compound, space group, case, method, remark, result, observed
NdPa₂O₆, "Immm, no. 71", -, HSE06 hybrid DFT, -, E_f -3.8 eV atom⁻¹, -
(321)-oriented LiSc₃Pt₄ surface, "Im3̄m, no. 229", -, r2SCAN+rVV10, -, surface formation energy 1.6 J m-2, -
CuRuO4, Cmmm, -, r2SCAN+rVV10, -, density ρ 6.35 g/cm3; E_hull (compound itself excluded from the hull) 20 meV/atom; E_coh 4.61 eV atom⁻¹; density of states at the Fermi level 0.11 per eV per atom, -
Zn₂Al₂S₅, "P2₁, no. 4", -, a fit to the RPA's screening (on r2SCAN's bands), -, inverse screening length 1.26 Å⁻¹, -
Zr₃SnC, "Pm3̄m, no. 221", -, r2SCAN+rVV10, -, E_f -0.6 eV atom⁻¹, -
Ta2Si, I4/mcm, (101) surface, "the study of a molecule's splitting in DFT (r2SCAN, on a path from the gas that only a learned potential relaxed)", on (101), energy barrier for dissociating gaseous H₂ on the surface (r²SCAN) 0 eV, -
Sc₃Se₃S, "I4₁32, no. 214", -, r2SCAN meta-GGA, -, cell volume per atom 22 Å³ per atom, -
Mg₂TaN₃, "C2/m, no. 12", -, HSE06 hybrid DFT, -, calculated smallest valence-to-conduction band separation at the same k-point 2.54 eV; calculated energy gap including spin-orbit interaction 2.11 eV, -
MnGa₄O₈, "C2/m, no. 12", -, HSE06 hybrid DFT, -, calculated E_gap 3.3 eV, -
YCuZnAs₂, "P3m1, no. 156", -, r2SCAN+rVV10, -, elongation of the equilibrium crystal habit 1.05; particle sphericity from the Wulff construction 0.85, -
TaGe2, P6222, (11-21) surface, r2SCAN meta-GGA, "on (11−21), with the saddle 0.13 eV below the gas", energy barrier for dissociating gaseous H₂ on the surface (r²SCAN) 0 eV, -
olivine-type Cd₂GeO₄, "Pnma, no. 62", -, HSE06 hybrid DFT, -, calculated smallest valence-to-conduction band separation at the same k-point 2.83 eV; density ρ 6.21 g/cm3; E_hull (compound itself excluded from the hull) -41 meV/atom, "density = 6.4 g/cm³ (olivine, direct density measurement)"
CuMnTe₄, "P2/m, no. 10", -, r2SCAN+rVV10, -, lowest formation energy of an AB + BA antisite defect pair 0.45 eV, -
FeCo₅Ga₆, "Immm, no. 71", -, r2SCAN meta-GGA, -, calculated E_gap 0.0 eV, -
(211)-oriented cubic perovskite BaTiO₃ surface, -, -, band alignment in G0W0 (on r2SCAN's bands), the crystal distorts in a learned potential, G0W0 ionization potential 6.82 eV; EA (G0W0) 3.49 eV; Ev(rutile TiO₂) − Ev at the G0W0 level -1.35 eV; lowest carrier injection barrier from rutile-phase TiO₂ in one-shot GW -1.35 eV; G₀W₀ CBM of the lowest-energy facet referenced to the CBM of rutile TiO₂ 1.30 eV, BaTiO3 (P4mm): electron affinity = 3.82 eV
La₈P₄Se₃, "C2/m, no. 12", -, r2SCAN meta-GGA, -, shear modulus 38 GPa; Young's modulus of elasticity 96 GPa, -
Pd₁₃Al₂, "C2/m, no. 12", -, r2SCAN meta-GGA, the magnetic order is undecided, net spin moment 0.0 μB/atom, -
Co(SCN)2, C2/m, -, r2SCAN+U+rVV10, -, largest atomic magnetic moment 2.48 μ_B; magnetization 0.00 T; magnetic energy difference ΔE = E_other − EFM (lowest-energy other order) -3 meV per magnetic atom, "ordered moment = 3.02 μB (for Co, at 1.5 K, by neutron diffraction, on a powder)"
SrYNi₂P₂, "P6₃/mmc, no. 194", -, r2SCAN meta-GGA, -, density ρ 5.39 g/cm3; E_hull (compound itself excluded from the hull) 14 meV/atom; E_coh 4.82 eV atom⁻¹; density of states at the Fermi level 0.30 per eV per atom, -
Ni₂Pb, "P6₃/mmc, no. 194", -, r2SCAN meta-GGA, -, net spin moment 0.0 μB/atom, -
Zr₅GeSb₃, "P6₃/mcm, no. 193", -, r2SCAN meta-GGA, -, E_f -0.9 eV atom⁻¹, -
M-SmTaO₄, -, -, r2SCAN meta-GGA, -, cell volume per atom 13 Å³ per atom, -
LiNiSbO4, Imma, -, r2SCAN+U, -, shear modulus 64 GPa; Young's modulus of elasticity 161 GPa, -
(001)-oriented TaMoTe₄ surface, "Pmn2₁, no. 31", -, vdW-DF-cx, -, surface formation energy 0.2 J m-2, -